1. iridarsenite (iridium diarsenide), r²SCAN-relaxed geometry: an optimally tuned hybrid with spin-orbit coupling theoretical min. direct gap 1.31 eV
2. cesium tin iodide in Pnma, r2SCAN+rVV10 optimized structure: HISS (remark: it relaxed far from the starting structure) theoretical min. direct gap 1.17 eV
3. calcium zinc oxysulfide in P6$_{3}$mc, r²SCAN-relaxed geometry: B3LYP theoretical min. direct gap 4.41 eV [measured: band gap 4.27 eV (powder, diffuse reflectance)]
4. alpha-SnSe in Pnma: HSE06 theoretical min. direct gap 1.44 eV [measured: smallest direct gap 1.3 eV (bulk)]
5. iron trigallide in P4$_{2}$/mnm, r²SCAN-relaxed geometry: DD-RSH-CAM with spin-orbit coupling theoretical min. direct gap 0.76 eV
6. tetragonal lanthanum oxychloride, r²SCAN-relaxed geometry: DD-r²SCANH with spin-orbit coupling theoretical min. direct gap 6.67 eV
7. thallium(I) oxide in R$\bar{3}$m: LAK theoretical min. direct gap 1.11 eV
8. BiO$_{9}$SmW$_{2}$ in Pnma, r²SCAN-relaxed geometry: HSE06 (remark: 4f levels left out) theoretical min. direct gap 4.52 eV
9. Ba2GaSe4 in P21/c: HSEsol theoretical min. direct gap 1.91 eV [measured: band gap 1.63 eV (UV/vis/NIR diffuse reflectance)]
10. α-tin monosulfide: LAK theoretical min. direct gap 2.02 eV [measured: smallest direct gap 1.3 eV (orthorhombic, bulk)]
11. tetragonal thallium indium ditelluride in I4/mcm, r2SCAN+rVV10 optimized structure: PBE0 theoretical min. direct gap 1.66 eV
12. Br$_{5}$Pb$_{2}$Rb in I4/mcm, r2SCAN+rVV10 optimized structure: B3LYP theoretical min. direct gap 4.33 eV [measured: optical gap 3.42 eV (polarized optical absorption edge)]